BiCdVO5 (Pna21): calculated and measured properties

Volume: calculated: r²SCAN 14.36 Å³/atom | measured: 14.37 Å³/atom (diffraction)